compound	symmetry	theory	average volume per atom [Å^3/atom]	expt.
Ge2VO6	C2/c	r2SCAN+U	12.6	-
K₂TaPN₄	I4̄	DFT-r2SCAN	15.9	-
BaPd₄As₆	C2/c	DFT-r2SCAN	20.1	-
Sr₂Pt₂Ag	Immm	DFT-r2SCAN	24.0	-
Rb₂Er₂ZrS₆	C2/m	r2SCAN+rVV10	27.5	-
La₆RuAu₂O	P2₁/c	DFT-r2SCAN	27.8	-
K2Ca3Br8	C2/m	r2SCAN+rVV10	35.7	-
Nb₂Pd₄Pt	C2/m	DFT-r2SCAN	15.6	-
Mg2Ag2Zn15	R-3m	DFT-r2SCAN	15.5	-
Cu₆FeO₈	Fm3̄m	r2SCAN+U	12.4	-
Pd₂CuAl	P4/mmm	DFT-r2SCAN	13.6	-
Sr₄ZnAl	P4/mmm	DFT-r2SCAN	38.2	-
C₆H₁₄N₄	C2/c	r2SCAN+rVV10	8.1	volume = 8.75 Å³/atom (120 K, diffraction)
Cr₃C	Cmcm	DFT-r2SCAN	10.2	-
Sc₂CuGa₃	Fmmm	DFT-r2SCAN	17.0	-
C₅H₅N₅	P2₁/c	r2SCAN+rVV10	9.3	volume = 10.32 Å³/atom (153 K, diffraction)
NiIr₂Pt	P4mm	DFT-r2SCAN	13.6	-
KPuGeO₅	C2/c	DFT-r2SCAN	15.5	-
YTiF7	P21/c	DFT-r2SCAN	13.7	-
Sc₂TeSe	P6̄m2	DFT-r2SCAN	23.1	-
La₃Ga₄Ge₄	Immm	DFT-r2SCAN	22.6	-
Pd9Zn2In	P4/mmm	DFT-r2SCAN	15.0	-
Na₃CuF₇	Cm	DFT-r2SCAN	12.6	-
Ni₆SnS₂	I4mm	DFT-r2SCAN	13.1	-